Simulation summary

* Mg3Al2Si3N8 (space group Pm): SevenNet-l3i5 (machine-learned potential) formation energy per atom -1.12 eV atom⁻¹
* tantalum disulfide (space group R-3m): PBE+D3(BJ) mean atomic volume 19.0 Å^3/atom; vs experimental value: TaS2 (Fmm2): volume 35.06 Å³/atom (diffraction)
* C54 titanium disilicide, (100) surface plane, 6.0 Å thick film: GGA-PBE electronic density of states near the Fermi level (within about 0.2 eV) 0.704 states/eV per atom
* pyrite palladium diselenide, (010) surface plane, 9.4 Å thick film: r²SCAN (remark: doubtful) electronic density of states near the Fermi level (within about 0.2 eV) 0.449 states/eV per atom
* HfTiGe2Si2 (space group C2): MACE-MPA-0 (machine-learned potential) (remark: without LO-TO splitting) highest-frequency Γ mode without LO–TO splitting 303 1/cm
* WRuO4 (space group Cmmm): GGA-PBEsol electronic density of states near the Fermi level (within about 0.2 eV) 0.455 states/eV per atom, VRH shear modulus G 115.8 GPa, isotropic Young's modulus in the Voigt–Reuss–Hill (VRH) scheme 305.5 GPa
* CaBe2Ge2 (space group P4/nmm), (100) surface plane, 6.1 Å thick film: PBE+D3(BJ) (remark: doubtful: the k-mesh, or the interpolation on it, may be too coarse) electronic density of states near the Fermi level (within about 0.2 eV) 0.467 states/eV per atom
* rucklidgeite (PbBi2Te4) (space group R-3m), sheet, 1 layer: GGA-PBE E_vac − E_VBM 4.62 eV
* fluorite-type PtAl2 (space group Fm-3m), (110) surface, 16.8 Å film: MEAM (force field) surface energy γ 0.84 J/m2
* Fe3PtNi2 (space group C2/m): GGA-PBEsol net spin moment 1.59 Bohr magnetons per atom
* hafnium monosilicide (space group C2/c): r²SCAN electronic density of states near the Fermi level (within about 0.4 eV) 0.289 states/eV per atom
* Cd2SeTe (space group P3m1), (11-20) surface plane, 6.8 Å thick film: GGA-PBE calculated smallest direct gap 1.655 eV
* PdCd3, (111) film, ca. 7 Å thick: GGA-PBEsol E_vac − E_F 4.42 eV
* KLaTi2O6 (space group I-42m): GGA-PBEsol mean atomic volume 11.7 Å^3/atom
* BeTiCTe (space group R3m), (11-20) surface, 6.7 Å film: GGA-PBE (remark: doubtful: it includes the strain energy of another functional's geometry) surface energy γ -0.85 J/m2
* zinc chromite (space group I41/amd): r²SCAN maximum site-projected spin moment 2.832 μB
* CaNiPI (space group R3m): PBE+D3(BJ) mean atomic volume 23.5 Å^3/atom
* PdAuSn8, (010) film, ~12 Å thick, indexed on the ordered crystal's axes, outermost Sn replaced by In: GGA-PBEsol calculated E_g 0.00 eV
* PdNiSi2 (space group Pmn21): DFT-LDA electronic density of states near the Fermi level (within about 0.2 eV) 0.248 states/eV per atom
* SnMoS4 (space group P-6m2), Bi substituting for Sn, 1 in 4: PBE+D3(BJ) substitution energy 1.41 eV
* body-centered cubic niobium, (311) surface plane, 5.5 Å thick film: PW91 electronic density of states near the Fermi level (within about 0.2 eV) 1.457 states/eV per atom
* thallium gallium telluride (space group I4/mcm), (101) surface plane, 5.3 Å thick film: LAK electron affinity (EA) 3.88 eV
* wurtzite magnesium telluride: HSE calculated maximum bandgap in the neighbourhood of the Fermi energy 3.182 eV, calculated gap between the highest occupied and lowest unoccupied levels 3.182 eV; vs experimental value: band gap 3.49 eV (β, wurtzite, direct)
* Bi3SbSeTe5 (space group Cm), (010) surface, 6.5 Å film: LAK (remark: doubtful: it includes the strain energy of another functional's geometry) surface energy γ 0.33 J/m2
* CdZnTe2 (space group Pmn21), (100) surface plane, 6.8 Å thick film: GGA-PBE E_vac − E_VBM 5.47 eV
* HfZrS4 (space group C2/m), sheet, 3 layers thick: DFT-LDA electron affinity (EA) 5.58 eV
* In2Ga3AlAsP5 (space group Cm): GFN1-xTB (tight binding) mean atomic volume 23.3 Å^3/atom
* Sr2TiSnO6 (space group I4/m), (100) surface, 8.4 Å film: GGA-PBE E_vac − E_VBM 6.12 eV
* CsCl-type nickel monoaluminide: EAM (force field) mean atomic volume 13.3 Å^3/atom; vs experimental value: volume 11.96 Å³/atom (diffraction)
* Sn4GeSeTe4 (space group Cm), point defect Ge(i)^{0}, pure-element reservoirs, 30-atom supercell: GGA-PBEsol (remark: doubtful) formation enthalpy 1.98 eV
* CoNiAl2 (space group P21), (001) surface plane, 4.6 Å thick film: EAM (force field) surface energy γ 2.57 J/m2
* corundum-type indium oxide, (0001) surface plane, 9.8 Å thick film: GGA-PBE calculated E_g 1.36 eV; vs experimental value: bulk In2O3 (corundum type, R-3c): band gap 3.0 eV (approximate)